{"compound": "ReS₄Sn", "space_group": "P2/m", "method": "optB88-vdW", "volume [Å³/atom]": 20.9}
{"compound": "α-PbO2-type O₂Sn", "space_group": "Pbcn", "method": "DFT (PBEsol)", "volume [Å³/atom]": 11.9, "experiment": "O2Sn (P42/mnm): volume = 11.92 Å³/atom (diffraction)"}
{"compound": "Li₇Sn", "space_group": "P1̄", "method": "hybrid DFT (HSE06)", "volume [Å³/atom]": 18.8}
{"compound": "AgAl₄CaGe₂", "space_group": "R3̄m", "method": "PET-OMat-S (machine-learned potential)", "volume [Å³/atom]": 20.8}
{"compound": "Cs2NaNbOH5", "space_group": "I4mm", "method": "DFT (PBEsol)", "volume [Å³/atom]": 17.6}
{"compound": "Cu₂MnNi₅", "space_group": "I4/mmm", "system": "at 12 GPa", "method": "MACE-MPA-0 (machine-learned potential)", "volume [Å³/atom]": 10.8}
{"compound": "Co₂NiPtSi₂", "space_group": "P4̄m2", "method": "rSCAN", "volume [Å³/atom]": 12.8}
{"compound": "LaNiRhSbSn", "space_group": "P4/nmm", "method": "DFT (PBEsol)", "volume [Å³/atom]": 20.1}
{"compound": "CuHf₃", "space_group": "P4/mmm", "method": "AM05", "volume [Å³/atom]": 18.8}
{"compound": "GeHf₂O₈Ti", "space_group": "Cmmm", "method": "vdW-DF", "volume [Å³/atom]": 11.9}
{"compound": "AlPO4", "space_group": "P6422", "system": "+1% biaxial strain in the (0001) plane", "method": "DFT (PBEsol)", "volume [Å³/atom]": 14.5, "experiment": "unstrained AlPO4 (P3121): volume = 12.89 Å³/atom (diffraction)"}
{"compound": "Mn₃Pt", "space_group": "Pm3̄n", "method": "PET-OMat-S (machine-learned potential)", "remark": "not the ground state", "volume [Å³/atom]": 13.6, "experiment": "Mn3Pt (Pm-3m): volume = 14.08 Å³/atom (diffraction)"}
{"compound": "Ce4PdPtN4", "space_group": "Cmmm", "method": "DFT (PBEsol)", "volume [Å³/atom]": 15.6}
{"compound": "Co₃Ge₂SiTi₃", "space_group": "P6̄2m", "system": "-2% uniaxial strain along [11-20]", "method": "DFT (PBEsol)", "volume [Å³/atom]": 12.9}
{"compound": "PdZr₃", "space_group": "Pm3̄n", "method": "DFT (r2SCAN)", "volume [Å³/atom]": 20.5}
{"compound": "BeMnTe₂", "space_group": "I4̄2d", "method": "DFT (LDA)", "volume [Å³/atom]": 24.1}